Relaxed structures from a DFT study of Li on Y's site in Y3Al5O12 (Ia-3d)

They can include metastable forms and reference structures, such as a clean host or a free molecule. Learned potentials proposed many of the starting structures, and made any amorphous part.

A periodic cell (Al20LiO48Y11, charge +2, net moment 2 μB), relaxed in HSE06 with forces of up to 0.20 eV/Å left:
80
Lattice="6.0052 6.0052 -6.0052 6.0052 6.0052 6.0052 6.0052 -6.0052 -6.0052" pbc="T T T"
O 11.692 0.569 -10.216
Al 10.518 -0.023 -9.094
Al 8.996 -2.99 -8.96
Al 9.031 2.967 -9.028
O 13.204 2.483 -8.639
O 9.401 1.181 -8.432
Al 11.996 2.996 -7.499
O 8.449 3.335 -7.245
O 7.809 -0.397 -6.643
O 11.444 1.755 -6.367
O 12.584 4.206 -6.35
O 6.607 -4.223 -6.334
Y 9.024 1.464 -6.051
Y 14.957 4.508 -6.063
Al 9.02 -1.515 -6.01
Al 9.073 4.417 -6.01
Al 12.006 5.99 -5.984
Al 17.933 5.973 -5.951
O 6.67 1.753 -5.72
O 7.72 5.484 -5.54
O 10.246 -0.378 -5.433
O 13.786 6.376 -5.406
Al 5.286 2.429 -4.901
O 8.382 -2.612 -4.803
O 14.432 2.653 -4.793
O 9.646 3.306 -4.775
Y 6.02 -3.021 -4.475
Y 12.052 2.981 -4.495
O 6.326 -0.587 -4.231
O 12.375 0.585 -4.176
O 11.609 5.396 -4.218
O 9.298 7.229 -3.682
O 8.61 1.233 -3.602
O 15.363 4.769 -3.601
O 13.241 8.398 -3.386
O 4.848 2.393 -3.251
Al 10.463 6.109 -3.083
Al 8.972 -3.012 -3.023
Al 7.486 -0.014 -3.026
Y 10.515 -0.049 -2.99
Al 9.174 2.868 -3.002
O 8.053 4.601 -3.048
Y 13.507 5.987 -3.02
Y 4.502 -0.056 -2.902
Li 7.487 6.565 -2.867
O 4.774 -2.402 -2.628
O 10.854 2.356 -2.608
O 13.224 3.597 -2.615
O 8.647 -1.192 -2.426
O 2.652 1.211 -2.377
O 9.347 4.741 -2.443
O 6.385 0.58 -1.774
O 5.56 5.285 -1.765
O 11.599 6.583 -1.825
Y 6.043 2.909 -1.469
Al 12.031 3.005 -1.461
Y 12.087 9.048 -1.549
O 8.412 2.647 -1.263
O 9.553 8.632 -1.269
O 3.646 3.364 -1.197
O 4.194 -0.372 -0.572
O 10.209 0.347 -0.595
O 7.793 6.313 -0.552
O 11.328 4.251 -0.386
Al 12.058 5.978 -0.059
Al 8.905 7.541 -0.073
Y 2.969 1.512 0.038
Al 8.996 1.492 -0.011
Y 8.96 4.489 0.051
Al 6.051 6.008 0.068
O 11.239 10.045 0.347
O 5.405 1.787 0.355
O 6.624 4.187 0.357
O 10.339 6.753 0.655
O 9.605 2.627 1.192
Al 6.005 2.991 1.499
O 8.659 4.812 2.365
O 4.809 3.617 2.635
Al 7.526 6.013 3.028
O 6.4 5.385 4.264

A periodic cell (Al20LiO48Y11, charge +4), relaxed in HSE06 with forces of up to 0.25 eV/Å left:
80
Lattice="6.0052 6.0052 -6.0052 6.0052 6.0052 6.0052 6.0052 -6.0052 -6.0052" pbc="T T T"
O 11.676 0.611 -10.31
Al 10.612 -0.064 -9.06
Al 9.019 -2.975 -8.976
Al 9.102 2.909 -9.027
O 9.463 1.165 -8.426
O 13.387 2.328 -8.283
Al 11.941 2.991 -7.381
O 8.57 3.336 -7.205
O 7.808 -0.404 -6.672
O 6.678 -4.121 -6.351
O 11.445 1.72 -6.309
O 12.549 4.226 -6.321
Y 14.826 4.547 -6.055
Al 9.02 -1.505 -6.05
Y 9.067 1.408 -6.025
Al 9.245 4.352 -5.951
O 6.704 1.738 -5.684
O 10.226 -0.43 -5.356
O 13.782 6.439 -5.42
Al 5.19 2.241 -4.968
O 8.046 5.309 -4.974
O 8.351 -2.584 -4.818
O 14.355 2.651 -4.77
O 9.743 3.191 -4.762
Y 6.026 -2.919 -4.523
Y 12.077 2.948 -4.441
O 6.314 -0.565 -4.245
O 11.639 5.428 -4.23
O 12.384 0.525 -4.119
O 15.418 4.768 -3.661
O 9.45 7.404 -3.731
O 8.656 1.231 -3.568
O 7.911 4.931 -3.622
O 13.303 8.364 -3.367
O 4.834 2.375 -3.301
Al 10.494 6.177 -3.14
Al 7.492 0.012 -3.04
Y 10.535 -0.04 -2.99
Al 9.244 2.841 -2.992
Y 13.56 5.999 -3.029
Y 4.517 -0.03 -2.861
O 9.176 4.811 -2.879
O 4.894 -2.471 -2.651
O 10.899 2.391 -2.551
O 13.266 3.657 -2.624
O 8.652 -1.216 -2.505
O 2.666 1.222 -2.365
Li 7.23 6.321 -2.403
O 6.406 0.588 -1.771
O 5.662 5.314 -1.783
O 11.565 6.604 -1.814
Y 5.969 3.042 -1.482
Al 12.085 3.104 -1.478
O 8.605 8.524 -1.506
Y 12.334 9.095 -1.49
O 8.426 2.769 -1.314
O 3.63 3.336 -1.191
O 10.157 0.389 -0.657
O 4.199 -0.36 -0.589
O 7.759 6.236 -0.5
O 11.331 4.269 -0.375
Al 8.961 1.561 -0.054
Al 12.079 5.976 -0.107
O 10.702 9.468 -0.09
Al 6.012 0.039 0.025
Al 11.841 0.334 -0.05
Y 3.043 1.524 0.03
Al 5.989 5.907 0.025
Al 8.769 7.499 0.023
Y 8.939 4.515 0.154
O 5.397 1.816 0.344
O 6.636 4.153 0.414
O 10.253 6.698 0.601
O 9.638 2.638 1.175
Al 6.051 2.949 1.536
O 8.688 4.782 2.449
O 4.915 3.634 2.748
Al 3.161 3.125 2.781
Al 7.547 6.005 3.092
O 6.491 5.443 4.473

A periodic cell (Al20LiO48Y11, charge +1, net moment 1 μB), relaxed in HSE06:
80
Lattice="6.0052 6.0052 -6.0052 6.0052 6.0052 6.0052 6.0052 -6.0052 -6.0052" pbc="T T T"
O 11.677 0.657 -10.261
Al 10.627 -0.001 -9.021
Al 9.04 2.984 -9.023
O 13.274 2.494 -8.632
O 9.431 1.197 -8.424
Al 12.024 3.027 -7.509
O 8.442 3.323 -7.248
O 7.824 -0.397 -6.584
O 6.623 -4.197 -6.41
O 11.418 1.805 -6.374
O 12.623 4.244 -6.38
Al 9.108 4.435 -6.078
Al 9.046 -1.526 -5.971
Al 6.029 -0.006 -5.995
Y 9.042 1.463 -6.037
Y 15.023 4.533 -5.979
Al 17.919 6.038 -5.971
O 6.61 1.786 -5.673
O 7.733 5.551 -5.707
O 10.24 -0.382 -5.355
O 13.812 6.411 -5.427
O 8.509 -2.754 -4.759
O 14.426 2.673 -4.805
O 9.638 3.373 -4.811
Y 6.016 -3.061 -4.498
Al 5.992 2.995 -4.528
Y 12.055 2.996 -4.523
O 6.409 -0.604 -4.217
O 12.365 0.621 -4.176
O 11.71 5.388 -4.243
O 8.685 1.2 -3.647
O 15.431 4.821 -3.627
O 4.782 2.409 -3.38
O 7.227 3.463 -3.413
O 13.229 8.401 -3.372
O 8.941 6.035 -3.289
Al 8.943 2.958 -3.08
Y 4.534 0.017 -3.048
Al 7.499 0.069 -3.01
Y 10.53 0.076 -2.99
Al 15.042 3.042 -3.038
Al 10.68 5.881 -2.977
Y 13.614 6.026 -3.02
Al 8.937 -2.777 -2.912
O 10.785 2.475 -2.658
O 13.242 3.629 -2.651
O 4.809 -2.392 -2.647
Li 7.254 6.47 -2.456
O 8.653 -1.098 -2.362
O 2.652 1.231 -2.428
O 9.336 4.849 -2.447
O 6.37 0.653 -1.798
O 5.661 5.4 -1.751
O 11.686 6.616 -1.807
Al 12.019 3.036 -1.517
Y 6.045 3.107 -1.548
Y 12.035 9.004 -1.5
O 9.588 8.638 -1.255
O 8.447 2.706 -1.236
O 3.603 3.381 -1.23
O 4.219 -0.351 -0.632
O 10.22 0.406 -0.634
O 7.788 6.387 -0.489
O 11.391 4.239 -0.392
Y 2.978 1.52 -0.202
Al 6.024 0.031 -0.028
Al 9.013 1.548 -0.023
Al 6.018 5.999 -0.003
Al 9.013 7.522 -0.003
Y 8.949 4.541 0.077
O 11.367 10.219 0.345
O 5.318 1.767 0.409
O 6.608 4.196 0.404
O 10.239 6.386 0.595
O 9.617 2.653 1.208
Al 5.984 2.979 1.508
O 8.661 4.801 2.406
O 4.758 3.541 2.668
Al 7.53 6.013 2.99
O 6.43 5.405 4.248

A periodic cell (Al20LiO48Y11, charge +3, net moment 3 μB), relaxed in HSE06 with forces of up to 0.15 eV/Å left:
80
Lattice="6.0052 6.0052 -6.0052 6.0052 6.0052 6.0052 6.0052 -6.0052 -6.0052" pbc="T T T"
O 11.717 0.589 -10.267
Al 10.587 -0.038 -9.095
Al 9.009 -2.973 -8.966
Al 9.082 2.939 -9.043
O 13.248 2.474 -8.587
O 9.455 1.17 -8.438
Al 11.995 2.991 -7.465
O 8.512 3.323 -7.245
O 7.823 -0.389 -6.663
O 6.629 -4.137 -6.357
O 11.442 1.752 -6.341
O 12.563 4.217 -6.335
Y 14.884 4.518 -6.056
Al 9.029 -1.506 -6.038
Y 9.06 1.451 -6.027
Al 9.091 4.418 -6.003
Al 12.003 6.009 -5.969
O 6.718 1.738 -5.687
O 7.624 5.431 -5.652
O 10.244 -0.398 -5.402
O 13.788 6.391 -5.399
Al 5.254 2.295 -4.916
O 8.377 -2.6 -4.83
O 14.37 2.655 -4.748
O 9.622 3.329 -4.746
Y 6.029 -2.958 -4.48
Y 12.037 2.994 -4.477
O 6.329 -0.571 -4.234
O 12.368 0.569 -4.163
O 11.613 5.414 -4.198
O 9.282 7.228 -3.724
O 8.638 1.233 -3.585
O 15.405 4.775 -3.629
O 13.29 8.385 -3.402
O 4.85 2.377 -3.26
Al 8.992 -2.981 -3.131
Al 10.468 6.146 -3.078
Y 10.516 -0.06 -2.988
Al 7.492 0.002 -3.024
Al 9.172 2.867 -2.975
O 8.062 4.615 -3.009
Y 13.543 5.998 -3.026
Y 4.514 -0.06 -2.872
Li 7.499 6.549 -2.819
O 4.817 -2.41 -2.632
O 10.859 2.378 -2.591
O 13.237 3.642 -2.619
O 8.652 -1.199 -2.46
O 2.659 1.217 -2.376
O 9.339 4.771 -2.408
O 6.393 0.58 -1.763
O 5.631 5.274 -1.784
O 11.594 6.651 -1.815
Y 6.035 2.953 -1.472
Al 12.035 3.078 -1.481
Y 12.266 9.061 -1.519
O 8.415 2.65 -1.252
O 9.174 8.548 -1.324
O 3.644 3.356 -1.204
O 4.191 -0.365 -0.56
O 10.215 0.349 -0.604
O 7.766 6.27 -0.505
O 11.337 4.285 -0.381
Al 12.086 5.982 -0.079
Al 11.944 0.208 -0.02
Y 3 1.521 0
Al 9.001 1.498 -0.005
Y 8.948 4.478 0.063
Al 6.03 5.967 0.06
Al 8.809 7.492 0.054
O 10.938 9.711 0.12
O 5.389 1.791 0.359
O 6.613 4.166 0.394
O 10.31 6.742 0.642
O 9.652 2.628 1.183
Al 6.008 2.964 1.524
O 8.678 4.805 2.383
O 4.825 3.559 2.717
Al 7.543 6.02 3.018
O 6.434 5.423 4.304

A periodic cell (Al20LiO48Y11, charge -1, net moment 1 μB), relaxed in DD-RSH-CAM:
80
Lattice="6.0052 6.0052 -6.0052 6.0052 6.0052 6.0052 6.0052 -6.0052 -6.0052" pbc="T T T"
O 11.627 0.656 -10.268
Al 10.6 -0.006 -9.028
Al 9.016 2.978 -9.006
Al 14.981 2.973 -9
O 13.205 2.516 -8.616
O 9.401 1.189 -8.428
Al 11.993 3.042 -7.497
O 8.431 3.324 -7.237
O 7.796 -0.379 -6.608
O 6.593 -4.195 -6.406
O 11.411 1.807 -6.377
O 12.597 4.223 -6.345
Al 9.006 -1.522 -6.015
Y 9.025 1.474 -6.036
Al 9.01 4.486 -6.04
Y 15.036 4.507 -5.999
Al 6.032 6.002 -5.974
O 6.59 1.775 -5.669
O 7.794 5.625 -5.631
O 10.221 -0.385 -5.426
O 13.822 6.368 -5.418
O 8.408 -2.642 -4.798
O 14.426 2.653 -4.795
O 9.584 3.344 -4.815
Y 6.01 -3.074 -4.494
Al 6.019 2.979 -4.509
Y 12.006 3.001 -4.511
O 6.364 -0.588 -4.221
O 12.36 0.61 -4.21
O 11.65 5.449 -4.219
O 8.677 1.14 -3.616
O 15.409 4.794 -3.589
O 9.32 7.212 -3.586
O 4.79 2.411 -3.373
O 7.247 3.412 -3.37
O 13.219 8.399 -3.369
Al 8.954 2.89 -3.051
Al 10.522 6.115 -3.059
Y 10.515 -0.062 -3.028
Y 4.509 0.011 -2.993
Al 7.51 -0.036 -3.011
Al 3.012 3 -3.002
Y 13.55 5.992 -3.008
O 10.774 2.473 -2.651
O 13.214 3.601 -2.654
O 4.776 -2.404 -2.639
Li 7.342 6.549 -2.598
O 8.66 -1.223 -2.404
O 2.634 1.204 -2.433
O 9.501 4.74 -2.392
O 6.388 0.566 -1.804
O 5.647 5.404 -1.766
O 11.647 6.597 -1.808
Al 12.002 3.022 -1.51
Y 6.019 3.086 -1.533
Y 12.017 9.015 -1.502
O 8.445 2.653 -1.204
O 3.577 3.345 -1.214
O 9.61 8.642 -1.199
O 4.237 -0.379 -0.597
O 10.223 0.36 -0.614
O 7.804 6.378 -0.533
O 11.388 4.219 -0.38
Al 6.016 0.014 -0.015
Y 2.967 1.462 0.042
Al 9.027 1.5 -0.007
Al 6.016 6.01 -0.037
Al 11.999 5.994 -0.003
Al 9.011 7.511 0.009
Y 8.949 4.516 0.084
O 5.43 1.796 0.342
O 6.609 4.212 0.392
O 11.421 10.202 0.369
O 10.215 6.366 0.6
O 9.578 2.64 1.218
Al 6.007 2.983 1.495
O 8.635 4.793 2.416
O 4.79 3.559 2.63
Al 7.495 6.007 3.002
O 6.336 5.38 4.166

A periodic cell (Al20LiO48Y11, charge -2), relaxed in DD-RSH-CAM:
80
Lattice="6.0052 6.0052 -6.0052 6.0052 6.0052 6.0052 6.0052 -6.0052 -6.0052" pbc="T T T"
O 11.641 0.629 -10.257
Al 10.597 -0.001 -9.011
O 13.224 2.562 -8.632
O 9.395 1.201 -8.437
Al 12.012 3.028 -7.501
O 8.425 3.334 -7.228
O 7.807 -0.361 -6.613
O 6.606 -4.205 -6.39
O 11.413 1.809 -6.372
O 12.596 4.221 -6.34
Al 9.011 -1.508 -6.019
Y 9.024 1.494 -6.011
Al 9.009 4.495 -6.034
Y 15.029 4.512 -6.006
Al 6.031 6.002 -5.973
O 6.591 1.782 -5.677
O 7.797 5.626 -5.572
O 10.218 -0.369 -5.424
O 13.812 6.364 -5.403
O 8.41 -2.623 -4.806
O 14.43 2.67 -4.79
O 9.608 3.366 -4.816
Y 6.018 -3.076 -4.479
Al 6.007 2.976 -4.515
Y 11.996 3.004 -4.501
O 6.378 -0.565 -4.215
O 12.348 0.608 -4.196
O 11.626 5.431 -4.207
O 8.673 1.189 -3.616
O 15.401 4.802 -3.58
O 9.376 7.248 -3.632
O 4.782 2.407 -3.377
O 7.218 3.439 -3.384
O 13.214 8.403 -3.365
Y 4.505 -0.001 -3.005
Al 7.521 -0.001 -3.006
Y 10.508 -0.001 -3.006
Al 3.008 3.005 -2.997
Al 8.984 3.036 -3.008
Li 7.524 6.016 -2.981
Al 10.425 6.004 -3.006
Y 13.515 6.005 -3.006
Al 8.984 8.973 -3.003
O 4.782 -2.408 -2.634
O 10.804 2.418 -2.639
O 13.214 3.607 -2.647
O 8.673 -1.19 -2.397
O 2.632 1.208 -2.441
O 9.377 4.76 -2.377
O 6.378 0.564 -1.797
O 5.636 5.376 -1.76
O 11.626 6.577 -1.804
Al 12.01 3.013 -1.5
Y 6.019 3.073 -1.531
Y 11.998 9.005 -1.511
O 8.411 2.62 -1.205
O 3.574 3.346 -1.21
O 9.608 8.644 -1.195
O 4.229 -0.372 -0.598
O 10.219 0.368 -0.587
O 7.797 6.383 -0.447
O 11.441 4.208 -0.348
Y 8.997 4.53 -0.074
Al 6.003 0.008 0
Al 9.011 1.505 0.008
Al 6.031 6.007 -0.038
Al 12.008 5.995 -0.006
Al 9.009 7.514 0.022
Y 2.992 1.472 0.068
O 5.436 1.795 0.342
O 6.606 4.204 0.378
O 11.413 10.199 0.361
O 10.233 6.375 0.592
O 9.579 2.657 1.204
Al 6.005 2.991 1.493
O 8.638 4.795 2.435
O 4.798 3.585 2.632
Al 9.013 2.998 2.99
Al 7.495 6.004 2.999
O 6.341 5.395 4.187

A periodic cell (Al20LiO48Y11, charge -1, net moment 1 μB), relaxed in DD-RSH-CAM with forces of up to 0.18 eV/Å left:
80
Lattice="6.0052 6.0052 -6.0052 6.0052 6.0052 6.0052 6.0052 -6.0052 -6.0052" pbc="T T T"
O 11.642 0.616 -10.259
Al 10.595 0.008 -9.008
O 13.252 2.586 -8.65
O 9.4 1.204 -8.429
Al 12.024 3.027 -7.513
O 8.424 3.347 -7.228
O 7.815 -0.361 -6.601
O 6.604 -4.206 -6.409
O 11.425 1.805 -6.388
O 12.597 4.226 -6.352
Al 9.024 -1.501 -6.012
Al 6.015 -0.01 -6
Y 9.03 1.501 -6.015
Al 9.008 4.502 -6.03
Y 15.031 4.525 -5.985
Al 6.025 6 -5.972
O 6.592 1.788 -5.673
O 7.803 5.643 -5.537
O 10.226 -0.362 -5.417
O 13.804 6.38 -5.41
O 8.438 -2.647 -4.813
O 14.436 2.673 -4.783
O 9.604 3.376 -4.813
Y 6.019 -3.087 -4.485
Al 5.994 2.974 -4.517
Y 12.018 2.994 -4.514
O 6.387 -0.561 -4.213
O 12.343 0.623 -4.181
O 11.641 5.406 -4.203
O 8.662 1.221 -3.611
O 15.405 4.814 -3.591
O 9.499 7.269 -3.633
O 4.778 2.404 -3.376
O 7.2 3.489 -3.385
O 13.211 8.407 -3.361
Li 7.303 5.489 -3.072
Al 8.955 -2.897 -2.97
Y 4.513 -0.012 -3.022
Al 7.513 0.035 -3.006
Y 10.518 0.062 -2.987
Al 8.973 3.035 -3.019
Al 15.022 3.023 -3.014
Al 10.512 5.897 -2.957
Y 13.543 6.013 -3.004
O 4.791 -2.413 -2.645
O 10.793 2.453 -2.642
O 13.22 3.61 -2.646
O 8.676 -1.146 -2.404
O 2.63 1.21 -2.424
O 9.309 4.804 -2.414
O 6.37 0.592 -1.793
O 5.662 5.362 -1.783
O 11.644 6.558 -1.798
Y 6.006 3.046 -1.515
Al 12.01 3.026 -1.505
Y 12.004 9.013 -1.504
O 8.411 2.638 -1.211
O 3.579 3.366 -1.229
O 9.584 8.666 -1.202
O 4.219 -0.364 -0.612
O 10.219 0.381 -0.594
O 11.429 4.214 -0.353
O 7.793 6.378 -0.406
Y 2.941 1.486 -0.082
Al 5.996 0.004 -0.005
Al 9.009 1.518 0.004
Y 8.976 4.534 -0.039
Al 6.032 6.007 -0.039
Al 9.006 7.522 0.018
O 5.389 1.78 0.37
O 6.589 4.193 0.386
O 11.411 10.206 0.364
O 10.239 6.383 0.586
O 9.58 2.659 1.208
Al 5.994 2.982 1.5
O 8.641 4.802 2.422
O 4.766 3.535 2.639
Al 9.015 3.003 2.993
Al 7.493 6.001 2.995
O 6.344 5.39 4.189

A periodic cell (Al20LiO48Y11, net moment 2 μB), relaxed in DD-RSH-CAM:
80
Lattice="6.0052 6.0052 -6.0052 6.0052 6.0052 6.0052 6.0052 -6.0052 -6.0052" pbc="T T T"
O 11.521 0.625 -10.277
Al 9.022 2.986 -9.004
Al 10.508 -0.058 -8.905
O 13.194 2.492 -8.636
O 9.382 1.188 -8.403
Al 11.989 3.036 -7.502
O 8.426 3.339 -7.238
O 7.789 -0.377 -6.612
O 6.562 -4.196 -6.369
O 11.413 1.805 -6.381
O 12.596 4.222 -6.354
Al 9.003 -1.516 -6.025
Y 9.006 1.489 -6.028
Al 8.994 4.495 -6.028
Y 15.025 4.498 -6.006
O 6.588 1.772 -5.672
O 7.763 5.638 -5.611
O 10.226 -0.38 -5.454
O 13.821 6.363 -5.421
O 8.406 -2.624 -4.797
O 14.429 2.657 -4.788
O 9.579 3.35 -4.811
Y 6.058 -2.913 -4.504
Al 6.02 2.982 -4.516
Y 12 3.005 -4.513
O 6.371 -0.601 -4.222
O 12.361 0.608 -4.229
O 11.639 5.444 -4.222
O 8.676 1.13 -3.624
O 15.386 4.789 -3.566
O 9.306 7.209 -3.578
O 4.788 2.417 -3.376
O 7.251 3.399 -3.373
O 13.229 8.403 -3.382
Y 10.51 -0.079 -3.084
Al 8.957 2.881 -3.051
Al 10.511 6.11 -3.063
Y 4.504 0.023 -2.982
Al 7.511 -0.033 -3.002
Al 3 2.99 -2.996
Y 13.513 5.993 -3.018
Al 8.981 8.976 -2.99
O 10.769 2.447 -2.654
O 4.785 -2.39 -2.647
O 13.203 3.589 -2.648
O 8.658 -1.224 -2.397
O 2.625 1.2 -2.43
O 9.498 4.738 -2.38
Li 7.5 6.586 -2.419
O 6.384 0.575 -1.805
O 5.711 5.435 -1.803
O 11.637 6.612 -1.818
Al 11.989 3.006 -1.511
Y 6.039 3.054 -1.535
Y 12.013 8.987 -1.517
O 8.451 2.642 -1.196
O 3.584 3.351 -1.216
O 9.607 8.633 -1.201
O 4.221 -0.372 -0.588
O 10.249 0.351 -0.559
O 7.825 6.38 -0.511
O 11.389 4.236 -0.398
Al 6.009 0.009 -0.015
Y 2.97 1.47 0.049
Al 9.031 1.494 0.001
Al 6.033 6.02 -0.034
Al 11.997 6.012 -0.019
Al 9.03 7.514 0.03
Y 8.956 4.507 0.087
O 5.425 1.789 0.346
O 11.44 10.205 0.345
O 6.608 4.214 0.375
O 10.229 6.364 0.61
O 9.63 2.606 1.23
Al 6.011 2.986 1.484
O 8.643 4.788 2.399
O 4.788 3.558 2.62
Al 7.503 6.008 2.967
O 6.338 5.386 4.129
Al 6.056 5.96 5.88

A periodic cell (Al20LiO48Y11, charge +2, net moment 2 μB), relaxed in DD-RSH-CAM:
80
Lattice="6.0052 6.0052 -6.0052 6.0052 6.0052 6.0052 6.0052 -6.0052 -6.0052" pbc="T T T"
O 11.699 0.528 -10.239
Al 10.499 -0.006 -9.131
Al 8.999 -2.981 -8.959
O 13.199 2.48 -8.649
O 9.398 1.187 -8.459
Al 12.003 2.987 -7.502
O 8.472 3.332 -7.248
O 7.815 -0.391 -6.624
O 11.457 1.762 -6.356
O 12.569 4.202 -6.354
O 6.584 -4.222 -6.344
Y 14.941 4.49 -6.08
Al 9.023 -1.505 -6.006
Y 9.015 1.464 -6.041
Al 9.133 4.396 -6.042
Al 12.014 5.99 -5.98
Al 17.881 6.003 -5.979
O 6.655 1.755 -5.733
O 7.698 5.461 -5.663
O 10.239 -0.367 -5.43
O 13.788 6.363 -5.405
Al 5.279 2.426 -4.909
O 8.404 -2.621 -4.812
O 14.438 2.659 -4.791
O 9.65 3.319 -4.781
Y 6.023 -3.027 -4.479
Y 12.051 2.991 -4.488
O 6.335 -0.561 -4.227
O 12.369 0.577 -4.152
O 11.613 5.41 -4.22
O 9.299 7.201 -3.699
O 8.607 1.256 -3.581
O 15.356 4.776 -3.59
O 13.239 8.418 -3.394
O 4.855 2.407 -3.26
Al 10.458 6.084 -3.074
Al 8.965 -3.025 -3.029
Al 7.49 0 -3.022
Y 10.502 -0.041 -2.99
Al 9.164 2.905 -2.985
O 8.103 4.508 -2.95
Y 13.498 5.99 -3.016
Al 15.038 8.977 -3.03
Y 4.508 -0.055 -2.917
Li 7.544 6.532 -2.891
O 4.782 -2.412 -2.627
O 10.844 2.379 -2.607
O 13.224 3.59 -2.612
O 8.642 -1.189 -2.446
O 2.657 1.214 -2.385
O 9.409 4.749 -2.343
O 6.384 0.574 -1.772
O 5.52 5.318 -1.755
O 11.603 6.568 -1.83
Y 12.084 9.045 -1.558
Y 6.074 2.902 -1.474
Al 12.025 3.015 -1.463
O 9.508 8.618 -1.28
O 8.421 2.614 -1.228
O 3.634 3.372 -1.192
O 4.205 -0.36 -0.57
O 10.186 0.343 -0.594
O 7.777 6.319 -0.495
O 11.363 4.251 -0.362
Al 12.064 5.982 -0.059
Al 8.899 7.541 -0.06
Y 2.995 1.536 0.015
Al 8.991 1.485 0.012
Y 8.941 4.478 0.023
Al 6.048 6.021 0.111
O 5.424 1.793 0.344
O 11.21 10.023 0.315
O 6.594 4.191 0.352
O 10.345 6.782 0.647
O 9.598 2.628 1.197
Al 6 2.995 1.497
O 8.659 4.819 2.382
O 4.805 3.596 2.636
Al 7.526 6.016 3.037
O 6.398 5.398 4.274

A periodic cell (Al20LiO48Y11, charge +4), relaxed in DD-RSH-CAM with forces of up to 0.15 eV/Å left:
80
Lattice="6.0052 6.0052 -6.0052 6.0052 6.0052 6.0052 6.0052 -6.0052 -6.0052" pbc="T T T"
O 11.647 0.58 -10.339
Al 10.604 -0.067 -9.067
Al 9.01 -2.981 -8.976
Al 9.1 2.905 -9.024
O 9.454 1.163 -8.444
O 13.376 2.331 -8.271
Al 11.938 2.987 -7.377
O 8.581 3.34 -7.187
O 7.819 -0.41 -6.657
O 6.655 -4.106 -6.345
O 11.448 1.719 -6.31
O 12.544 4.219 -6.321
Y 14.833 4.544 -6.057
Al 9.021 -1.516 -6.046
Y 9.062 1.411 -6.028
Al 9.27 4.349 -5.94
O 6.672 1.721 -5.701
O 10.221 -0.428 -5.376
O 13.785 6.436 -5.438
Al 5.165 2.216 -4.978
O 8.15 5.337 -4.935
O 8.37 -2.595 -4.814
O 14.352 2.646 -4.779
O 9.741 3.179 -4.758
Y 6.023 -2.898 -4.517
Y 12.079 2.936 -4.444
O 6.314 -0.552 -4.24
O 11.65 5.453 -4.246
O 12.384 0.518 -4.108
O 9.486 7.419 -3.703
O 15.408 4.765 -3.64
O 7.995 4.953 -3.613
O 8.664 1.224 -3.549
O 13.296 8.386 -3.36
O 4.816 2.362 -3.313
Al 10.515 6.178 -3.146
Y 10.536 -0.051 -3.001
Al 7.493 0.011 -3.038
Al 9.265 2.83 -2.987
Y 13.558 6 -3.032
O 9.218 4.809 -2.902
Y 4.514 -0.034 -2.846
O 4.892 -2.492 -2.651
O 10.911 2.405 -2.55
O 13.265 3.647 -2.625
O 8.651 -1.221 -2.521
O 2.663 1.221 -2.365
Li 7.214 6.313 -2.391
O 6.407 0.579 -1.775
O 5.651 5.325 -1.788
O 11.588 6.562 -1.824
Y 5.944 3.05 -1.483
Al 12.087 3.113 -1.478
O 8.581 8.528 -1.511
Y 12.334 9.119 -1.482
O 8.44 2.78 -1.317
O 3.618 3.328 -1.189
O 10.141 0.406 -0.67
O 4.212 -0.366 -0.588
O 7.746 6.241 -0.487
O 11.354 4.267 -0.363
Al 11.807 0.369 -0.073
Al 8.951 1.567 -0.06
Al 12.09 5.969 -0.119
O 10.688 9.434 -0.1
Al 6.018 0.04 0.017
Al 5.981 5.909 0.017
Al 8.756 7.504 0.01
Y 3.056 1.51 0.057
Y 8.921 4.522 0.168
O 5.409 1.821 0.344
O 6.617 4.154 0.41
O 10.234 6.703 0.579
O 9.609 2.644 1.173
Al 6.047 2.956 1.538
O 8.68 4.785 2.467
O 4.911 3.636 2.742
Al 3.164 3.123 2.787
Al 7.543 6.011 3.102
O 6.476 5.467 4.479

A periodic cell (Al20LiO48Y11, charge +1, net moment 1 μB), relaxed in DD-RSH-CAM:
80
Lattice="6.0052 6.0052 -6.0052 6.0052 6.0052 6.0052 6.0052 -6.0052 -6.0052" pbc="T T T"
O 11.66 0.647 -10.276
Al 10.625 0.004 -9.023
O 13.27 2.515 -8.636
O 9.428 1.203 -8.438
Al 12.024 3.034 -7.511
O 8.461 3.332 -7.244
O 7.833 -0.385 -6.572
O 6.621 -4.207 -6.413
O 11.429 1.813 -6.379
O 12.606 4.243 -6.376
Al 9.136 4.424 -6.076
Al 9.045 -1.517 -5.973
Al 6.033 -0.01 -5.995
Y 9.041 1.468 -6.033
Y 15.017 4.534 -5.982
O 6.59 1.79 -5.683
O 7.738 5.536 -5.699
O 10.237 -0.375 -5.374
O 13.814 6.408 -5.434
O 8.517 -2.745 -4.767
O 14.441 2.676 -4.809
O 9.629 3.367 -4.807
Y 6.01 -3.076 -4.502
Al 5.991 2.99 -4.532
Y 12.059 2.988 -4.521
O 6.404 -0.58 -4.217
O 12.367 0.616 -4.177
O 11.715 5.398 -4.237
O 8.687 1.198 -3.634
O 15.428 4.824 -3.617
O 4.779 2.426 -3.382
O 7.226 3.426 -3.414
O 13.224 8.419 -3.369
O 8.966 6.006 -3.246
Y 4.535 0.022 -3.054
Al 8.942 2.946 -3.076
Al 3.032 -3.013 -3.016
Al 7.502 0.068 -3.011
Y 10.534 0.075 -2.994
Al 15.041 3.046 -3.044
Al 10.69 5.848 -2.961
Y 13.616 6.032 -3.019
Al 8.932 -2.768 -2.916
O 4.811 -2.401 -2.651
O 10.793 2.48 -2.656
O 13.243 3.615 -2.653
O 8.656 -1.098 -2.38
O 2.652 1.227 -2.435
O 9.352 4.825 -2.438
Li 7.269 6.471 -2.436
O 6.369 0.633 -1.802
O 5.658 5.42 -1.752
O 11.693 6.59 -1.806
Y 6.047 3.113 -1.553
Al 12.026 3.029 -1.517
Y 12.029 9.013 -1.505
O 9.567 8.648 -1.252
O 8.451 2.704 -1.231
O 3.589 3.391 -1.233
O 4.216 -0.343 -0.612
O 10.205 0.408 -0.623
O 7.786 6.39 -0.468
O 11.422 4.226 -0.383
Y 2.988 1.537 -0.218
Al 6.028 0.034 -0.028
Al 11.892 0.035 0.021
Al 9.005 1.55 -0.02
Al 6.016 6.006 -0.004
Al 9.013 7.523 -0.005
Y 8.944 4.542 0.083
O 11.378 10.221 0.346
O 5.342 1.776 0.392
O 6.595 4.199 0.402
O 10.237 6.384 0.577
O 9.594 2.657 1.209
Al 5.982 2.98 1.504
O 8.658 4.812 2.417
O 4.751 3.512 2.662
Al 7.518 6.013 2.999
O 6.406 5.42 4.242
